First-principles data

| Compound | Space group | Case | Theory | Remark | Result | measured |
|---|---|---|---|---|---|---|
| monoclinic GaAl<sub>5</sub> | C2/m, No. 12 | (100) slab, 6.0 Å film | PBE | - | work function 4.6 eV | - |
| trigonal InGaAlN<sub>3</sub> | P3m1, No. 156 | - | PET-OMAD-S (machine-learned potential) | - | bulk modulus 163 GPa | - |
| CrB | Cmcm | - | PET-OMat-S (machine-learned potential) | - | volume 8 Å³/atom | volume 8.50 Å³/atom (diffraction) |
| Ge2Sb4S3Te5 | Pm | - | rev-vdW-DF2 | - | mean distance from Ge to its nearest neighbour 2.525 Å | - |
| L12 Pd3Fe | Pm-3m | (111) surface, 6.7 Å film | LDA (VWN) | - | density of states within about 0.2 eV of the Fermi level 1.027 states/eV per atom; spin polarisation near the Fermi level -48.19 %; largest spin moment on one atom 3.308 μB | - |
| gold (Au) | - | (111) slab, 14.4 Å film | WC | doubtful: it includes the strain energy of another functional's geometry | surface energy 1.1 J/m2 | Au (fcc, Fm-3m): mean surface energy 1.4 J/m² |
| rock-salt chromium nitride | - | neutral N vacancy, 32-atom cell, Cr-rich | PBEsol | not the ground state; doubtful: the cells may be in different spin or electronic states, so their differences needn't come from the stated change | formation energy -2.2 eV | - |
| rhombohedral ordered Sc<sub>0.75</sub>Al<sub>0.25</sub>N | R-3m, No. 166 | - | PBE | - | calculated smallest direct gap 1.504 eV | - |